DFT results

At the LDA level, the YAl2Ge2 (11-20) surface in P-3m1, No. 164 (t_film = 6.4 Å) shows a computed band-gap energy of 0.00 eV.
At the revPBE level, KHg2 in Imma, No. 74 shows a computed band-gap energy of 0.00 eV. In the lab, it shows a band gap of 0 eV (a metal, no gap).
According to LDA, Au3MgZn2 in P-3m1, No. 164 has a computed band-gap energy of 0.00 eV.
At the MS2 level, an ultrathin sheet of Sn3GeSSe7 in Pm, No. 6 (thickness of 2 layers) shows a computed band-gap energy of 0.60 eV.
According to HSE06+D4, Ga2In3As5 in R3m, No. 160 has a computed band-gap energy of 0.40 eV.
According to HSE06, antimony tribromide in C2/m, No. 12 has a computed band-gap energy of 2.85 eV.
According to LDA, the (100) surface of InCl in Cmcm (8.6 Å film) has a computed band-gap energy of 1.74 eV.
According to RPBE, the rutile molybdenum dioxide (001) surface (t_film = 7.9 Å) has a computed band-gap energy of 0.00 eV.
At the PBE level, Ca2SbCl in P3m1, No. 156 shows a computed band-gap energy of 1.46 eV.
According to PBE, the GaBAs2 (11-20) surface in P3m1, No. 156 (t_film = 7.4 Å) has a computed band-gap energy of 0.94 eV.
At the HSE06 level, the MgCdSTe (11-20) surface in R3m, No. 160 (t_film = 6.5 Å) shows a computed band-gap energy of 2.85 eV.
According to HSE06, cubic gallium(III) phosphide has a computed band-gap energy of 2.30 eV. In experiments on it, the band gap is 2.24 eV (300 K).
At the PBE+D3(BJ) level, a sheet of TaWS4 in Cm (1 layer) (remark: doubtful: the gap is so narrow that the bands may be crossed or inverted) shows a computed band-gap energy of 0.13 eV.
At the LDA level, a (100) film of TiZr (about 8 Å thick ({11-20} on the underlying hexagonal axes)) shows a computed band-gap energy of 0.00 eV.
According to HSE06, Cs2PbSnBr3Cl3 in Cmmm has a computed band-gap energy of 1.34 eV.
According to HSE06@PBE, Zn6S2Se3Te in Pm, No. 6 has a computed band-gap energy of 1.69 eV.
According to PBE, the MnP-type palladium monosilicide (001) surface (t_film = 12.1 Å) has a computed band-gap energy of 0.00 eV. Experimentally, bulk PdSi (B31, Pnma) has a band gap of 0 eV (a metal, no gap).
According to r2SCAN, Pb2Si4C3Ge3 in Cm, No. 8 has a computed band-gap energy of 0.00 eV.
According to PBE, the GaAl2PAs2 (11-20) surface in P3m1, No. 156 (t_film = 7.9 Å) has a computed band-gap energy of 1.13 eV.
At the HSE06@PBE level, Bi2InSbS2Te4 in Pm, No. 6 shows a computed band-gap energy of 0.70 eV.
At the PBEsol level, the Hf2Ti3N5 (001) surface in Immm, No. 71 (t_film = 7.6 Å) shows a computed band-gap energy of 0.00 eV.
At the PBE level, Ba2TiVO6 in P4/mmm, No. 123 shows a computed band-gap energy of 0.00 eV.
According to r2SCAN, In2AlAs2Sb in Imm2, No. 44 has a computed band-gap energy of 0.45 eV.
At the SCAN level, Mg6P3As in R-3m, No. 166 shows a computed band-gap energy of 0.86 eV.
According to HSE06, the monoclinic sodium hydroxide (010) surface (t_film = 10.1 Å) has a computed band-gap energy of 3.97 eV.
At the PBE level, the Sr2H3I (11-20) surface in P-3m1, No. 164 (t_film = 10.6 Å) shows a computed band-gap energy of 2.38 eV.
At the PBE level, the Ti4Al2CN (10-10) surface in P-3m1, No. 164 (t_film = 10.4 Å) shows a computed band-gap energy of 0.00 eV.
At the PBE+D3(BJ) level, InGaSSe in R3m, No. 160 shows a computed band-gap energy of 0.76 eV.
At the r2SCAN level, a sheet of ZrSSe in P63mc (2 layers) shows a computed band-gap energy of 0.78 eV. In the lab, bulk ZrSSe (alloy, P-3m1) shows a band gap of 1.32 eV (optical absorption).
At the PBEsol level, the TaWO4 (010) surface in Cmmm, No. 65 (t_film = 14.2 Å) shows a computed band-gap energy of 0.00 eV.
According to HSE06@PBE, a sheet of SnSeS in P1 (1 layer) has a computed band-gap energy of 1.78 eV. In the lab, SnSeS (alloy, P-3m1) shows a band gap of 1.59 eV (nanostructure, diffuse reflectance).
At the r2SCAN level, Ir2PtCoSi4 in Pm shows a computed band-gap energy of 0.00 eV.